| compound | symmetry | case | theory | remark | result | experiment |
|---|---|---|---|---|---|---|
| In4Sb3As | P-43m | neutral antimony antisite on the arsenic site, 32-atom cell | PBE+D3(BJ) | - | theoretical gap between filled and empty levels 0.000 eV | - |
| CsKNaAlH6 | F-43m | - | DFT-PBEsol | - | static dielectric constant 9 | - |
| L10 AuAg | P4/mmm | - | PW91 | - | density of states within about 0.2 eV of the Fermi level 0.245 states/eV per atom; mean Fermi velocity 11.59 10⁵ m/s | - |
| MoGeSi(1 1 0) surface | I4mm | 6.8 Å film | DFT-PBE | doubtful: it includes the strain energy of another functional's geometry | surface energy 1.9 J/m² | - |
| β1-Cu3Al | - | neutral aluminum monovacancy, 32-atom cell | DFT-PBE | - | density of states within about 0.4 eV of the Fermi level 0.281 states/eV per atom | - |
| InAlO3(0 1 0) surface | Cc | 9.1 Å film | DFT-HSE06 | - | theoretical band gap 3.7 eV | - |
| CsRb(0 1 0) surface | P2_1/m | 8.4 Å film | DFT-PBE | doubtful: the k-mesh, or the interpolation on it, may be too coarse | density of states within about 0.2 eV of the Fermi level 0.723 states/eV per atom | - |
| ditantalum pentoxide(0 1 0) surface | Pmmn | 6.6 Å film | PBE0@PBE | - | ionization potential 7.2 eV | - |
| antifluorite disodium telluride(1 1 0) surface | - | 10.4 Å film | DFT-PBE | - | ionization potential 4.7 eV | - |
| ScBiAl2O6 | R3 | - | DFT-PBEsol | - | formation energy -2.7 eV per atom | - |
| InAlGa2As2Sb2 | Pm | - | PET-OMAD-S (machine-learned potential) | - | formation energy -0.2 eV per atom | - |
| In2GaAlO6 | P-6m2 | silicon-for-aluminum substitution, 1 in 4 | DFT-PBEsol | - | lattice constant a 3.304 Å; lattice constant c 11.99 Å; mean distance from the doped site to its 5 nearest neighbours 1.774 Å; change in volume per atom 0.686 % | - |
| In2BAs3 | Imm2 | - | DFT-r2SCAN | - | theoretical band gap 0.2 eV | - |
| monoclinic InGaO3 | C2/m | (100) surface, 19.0 Å film | DFT-PBE | - | ionization potential 6.6 eV | - |
| Hf3ZrO8 | P-42m | yttrium-for-zirconium substitution, 1 in 4 | DFT-r2SCAN | - | net spin moment of the cell 0.986 μB; largest spin moment on one atom 0.044 μB | - |
| HfSnSeS3 | C2/m | - | r²SCAN+rVV10 | - | formation energy -1.1 eV per atom | - |
| Ga2AlN3 | Immm | - | HSEsol | - | theoretical widest gap near the Fermi level 2.579 eV; theoretical gap between filled and empty levels 2.579 eV | Ga2AlN3 (alloy, P63mc): band gap = 4.09 eV (film, photoluminescence peak) |
| calcium subnitride(11-20) surface | R-3m | 3.6 Å film | DFT-PBEsol | - | density of states within about 0.2 eV of the Fermi level 0.396 states/eV per atom | - |
| MnVN2(11-20) surface | R-3m | 7.2 Å film | DFT-PBE | - | surface energy 1.5 J/m² | - |
| Cu2InAlO4 | C2/m | - | SevenNet-0 (machine-learned potential) | - | volume 12 Å³ per atom | - |
| LaNiBN(0 0 1) surface | P4/nmm | 7.5 Å film | DFT-PBE | - | surface energy 0.8 J/m² | - |
| W2SSe3 | C2/m | nanosheet, 2 layers | DFT (LDA) | - | cleavage energy 0.3 J/m² | - |
| WMoSe4 | C2/m | - | DFT-HSE06 | - | theoretical widest gap near the Fermi level 1.274 eV; theoretical gap between filled and empty levels 1.274 eV | Mo0.5W0.5Se2 (monolayer, P63/mmc): optical gap = 1.57 eV (monolayer, 300 K, photoluminescence) |
| HfZrTi2O8 | Cm | neutral oxygen monovacancy (site 2 of 8), 36-atom cell, from the pure elements | DFT-r2SCAN | - | formation energy 6.0 eV | - |
| CuPt-ordered GaAlAs2(11-20) surface | - | 6.0 Å film | DFT-r2SCAN | - | ionization potential 5.5 eV | - |
| ScGaAl2N4 | Pm | neutral aluminum monovacancy (site 2 of 2), 32-atom cell | DFT-HSE06 | - | theoretical widest gap near the Fermi level 2.200 eV; theoretical gap between filled and empty levels 1.279 eV; net spin moment of the cell 3 μB; largest spin moment on one atom 0.559 μB | - |
| Sn5GeN8 | Pm | - | DFT-PBE | doubtful: it includes the strain energy of another functional's geometry | energy of mixing from Ge3N4 and Sn3N4 in the P63/m structure 31.16 meV/atom | - |
| Ag | Fm-3m | - | DFT (LDA) | - | volume 16 Å³ per atom | volume = 16.87 Å³/atom (diffraction) |
| rhombohedral BiI3 | R-3 | sheet, 2 layers | MACE-MPA-0+D3(BJ) (machine-learned potential) | - | cleavage energy 0.2 J/m² | - |
| MgCdInGa3O8 | R3m | - | PBE+D3 | - | mean electron effective mass 0.22 electron masses | - |
| AlBAs2(11-20) surface | R3m | 9.3 Å film | PBEsol+D3(BJ) | - | electron affinity 4.4 eV | - |
| V3B2 | P4/mbm | - | PET-OMAD-S (machine-learned potential) | - | volume 10 Å³ per atom | volume = 10.02 Å³/atom (diffraction) |